PET-OMat-S (machine-learned potential) run on Cd6ZnS2Se5 (R3m), -1.2% biaxial strain in the (0001) plane finished: volume = 27.5 Å³ per atom
DFT-PBEsol run on CaTi2O4-type magnesium aluminum oxide finished: volume = 8.6 Å³ per atom [experiment: MgAl2O4 (Fd-3m): volume = 9.45 Å³/atom (diffraction)]
DFT-r2SCAN run on Ta4CrC4 (I4/m, tetragonal) (remark: doubtful: a missing or small moment may come from starting with too little spin, or none) finished: volume = 11.6 Å³ per atom
DFT-PBEsol run on La2Sn2Ge (Cmcm, orthorhombic) finished: volume = 28.2 Å³ per atom